Calculated properties

tetragonal Ga1 Mg2 (space group #140) was studied in r²SCAN, where its average volume per atom equals 20.3 Å³/atom. As measured, Ga1 Mg2 (P-62c) has a volume of 20.15 Å³/atom (diffraction).

monoclinic Ba3 K1 N3 Te3 (space group #10) was studied in r²SCAN, where its average volume per atom equals 34.7 Å³/atom.

hexagonal O9 Si4 Sr1 (space group #188) was studied in GGA-PBEsol, where its average volume per atom equals 11.9 Å³/atom.

tetragonal Ce1 Rh2 Si2 (space group #139) was studied in GGA-PBE, where its average volume per atom equals 16.9 Å³/atom.

Within r²SCAN, rhombohedral B6 Mo1 Ta1 Ti1 (space group #160) is found to have an average volume per atom of 8.8 Å³/atom.

Within r²SCAN, rhombohedral In1 La1 O2 (space group #166) is found to have an average volume per atom of 19.1 Å³/atom.

Within r²SCAN, hexagonal Al1 Si1 Sr1 (space group #187) is found to have an average volume per atom of 24.9 Å³/atom.

Within r²SCAN, tetragonal F1 Li3 O4 S1 (space group #129) is found to have an average volume per atom of 9.6 Å³/atom.